First-principles data

According to r2SCAN, Y2AuCuSi2 in P-6m2 has an a-axis length of 4.184 Å and a c of 7.809 Å.
At the SOGGA level, the (100) surface plane of SrV3O8 in C2/m (8.6 Å film) (remark: doubtful: it includes the strain energy of another functional's geometry) shows a specific surface energy of 1.10 J m⁻².
According to r²SCAN+SOC, the (10-10) surface of La3AuAl3Si2 in P-62m (6.2 Å film) (remark: doubtful: it includes the strain energy of another functional's geometry) has a specific surface energy of 0.94 J m⁻².
According to MS-PBEl, neutral interstitial Xe in Sc2AgSi2 in P4/mbm (30-atom cell, from the pure elements) (remark: doubtful: it includes the strain energy of another functional's geometry) has a defect formation energy of 7.19 eV.
According to LDA, a neutral vanadium-site vacancy (site 4 of 8) in V2IrCoSi2 in Pm (48-atom cell) has a cell spin magnetic moment of 0.925 μB and a maximum spin magnetic moment on a single atom of 0.320 μB.
At the TM level, Au substituting for Pd in PdAl in P213 (1 in 16) shows a density of states within about 0.4 eV of the Fermi energy of 0.220 states/eV per atom.
At the HISS level, a two-dimensional crystal of WMoSSe3 in P2/m (1 layer) shows a calculated lowest direct band-gap energy E_dir of 2.107 eV and a hole effective mass m_h* harmonically averaged over directions of 0.434 m₀.
According to r2SCAN, the (10-10) surface of V6Au in R-3 (6.4 Å film) has a calculated band gap of 0.00 eV.
At the vdW-DF-cx level, the (100) surface of LaNi2SnP in P4/nmm (10.6 Å film) shows a calculated band gap of 0.00 eV.
According to HSE06, the (100) surface plane of RhSbO4 in I4_1md (9.8 Å film) (remark: doubtful: it includes the strain energy of another functional's geometry) has a specific surface energy of 1.42 J m⁻².
At the r2SCAN level, O on the N site (site 2 of 6) in HfZrTi4N6 in P3m1 (1 in 24) shows an a-axis length of 3.081 Å, a c of 15.04 Å, a doped-site bond distance d_avg, averaged over the 6 nearest neighbours of 2.271 Å and a ΔV/V (per-atom volumes) of 0.148 %.
According to MACE-MPA-0 (machine-learned potential), CsKNaI3 in C2/m has a shear modulus (VRH average) of 5.42 GPa, a Young's modulus (Voigt–Reuss–Hill average) of 13.96 GPa, a maximum phonon frequency at Γ (simulation cell) of 131.6 cm^-1, a ΔE_mix vs. P-3m1 CsK2I3 and P-3m1 CsNa2I3 of 10.18 meV per atom, a Voigt-Reuss-Hill Poisson ratio ν_VRH of 0.288 and a v_L (polycrystal) of 2.298 km s⁻¹.
According to SevenNet-0 (machine-learned potential), the (100) surface plane of ScAgGa in Immm (6.7 Å film) has a specific surface energy of 1.08 J m⁻².
According to r²SCAN+rVV10, a neutral O-site vacancy (site 1 of 2) in hexagonal BaFeO3 (30-atom cell, from the pure elements) has a defect formation energy of 2.16 eV.
At the HSE06 level, a neutral Se-site vacancy in Ga2SSe2 in I4_1md (30-atom cell) shows an average outward relaxation of the first-neighbor shell around the defect of 0.115 Å and a maximum displacement of a host atom from its unrelaxed position of 1.174 Å.
At the r²SCAN+SOC level, the (11-20) surface plane of BaHfAs2 in R-3m (8.0 Å film) shows a calculated band gap of 0.54 eV.
According to r2SCAN, Mg2Au3Ag4 in C2/m has a shortest interatomic contact of 2.824 Å.
According to LDA, the (110) surface plane of Zr4NiZn3 in P4/mmm (11.5 Å film) (remark: doubtful: it includes the strain energy of another functional's geometry) has a specific surface energy of 1.90 J m⁻².
At the PBEsol level, Hf4Ta4GaSi3 in P2 shows a density of states within about 0.4 eV of the Fermi energy of 0.491 states/eV per atom, a shear modulus (VRH average) of 120.9 GPa, a Young's modulus (Voigt–Reuss–Hill average) of 296.2 GPa, a maximum phonon frequency at Γ (simulation cell) of 388.9 cm^-1, a ΔE_mix vs. Ima2 HfTaGa and Ima2 HfTaSi of -3.286 meV per atom and a Voigt-Reuss-Hill Poisson ratio ν_VRH of 0.225.
At the PET-OMAD-S (machine-learned potential) level, neutral antisite Te on the Cd sublattice (site 1 of 3) in Mg3Cd3S2Te4 in P1 (36-atom cell, from the pure elements) shows a defect formation energy of 2.27 eV.
According to r2SCAN, Mn2Ti3O8 in C2/m (remark: not the ground state) has an electron band mass of 1.39 m₀.
At the PBEsol level, the neutral O self-interstitial in Ba3Bi4O12 in Im-3 (38-atom cell) shows a maximum displacement of a host atom from its unrelaxed position of 1.279 Å.
According to BEEF-vdW, the (110) surface plane of PdAuIn2 in P4/mmm (9.4 Å film) (remark: doubtful: it includes the strain energy of another functional's geometry) has a specific surface energy of 0.42 J m⁻².
According to r²SCAN+SOC, a neutral Te-site vacancy (next to 2 Ga and 4 In) in In4Ga3Te6Se in P-1 (28-atom cell, from the pure elements) (remark: doubtful: it includes the strain energy of another functional's geometry) has a defect formation energy of 0.94 eV.
According to r²SCAN+rVV10, Hf substituting for Ni in B20 NiSi in P213 (1 in 16) has a substitution energy of 0.88 eV.
According to MACE-MPA-0 (machine-learned potential), In3PAs2 in Pm has a heat of formation of -0.24 eV/atom.
According to LDA, NiC2N2S2 in C2/m has a maximum spin magnetic moment on a single atom of 1.238 μB. When it is measured, the ordered moment is 1.75 μB (for Ni, 1.5 K, neutron powder diffraction).
According to PBEsol, Sc5Ru4Ga in P4/mmm has a density of states within about 0.4 eV of the Fermi energy of 0.715 states/eV per atom.
According to PBEsol, the (100) surface plane of IrAl3 in P4_2/mnm (6.5 Å film) has a specific surface energy of 2.03 J m⁻².
At the HSE06 level, Ir on the Co site (next to 4 Al and 4 Hf) in HfCo3Al2 in P-3m1 (1 in 18) (remark: doubtful: it includes the strain energy of another functional's geometry) shows a substitution energy of -1.66 eV.
At the HSE06 level, a neutral Al-site vacancy in Y3MnAl3Ge2 in P-62m (27-atom cell, from the pure elements) (remark: not the ground state; doubtful: it includes the strain energy of another functional's geometry) shows a defect formation energy of 1.56 eV.
According to MACE-MPA-0 (machine-learned potential), K4NaLiB2P4 in Cm has a B_0 of 23 GPa.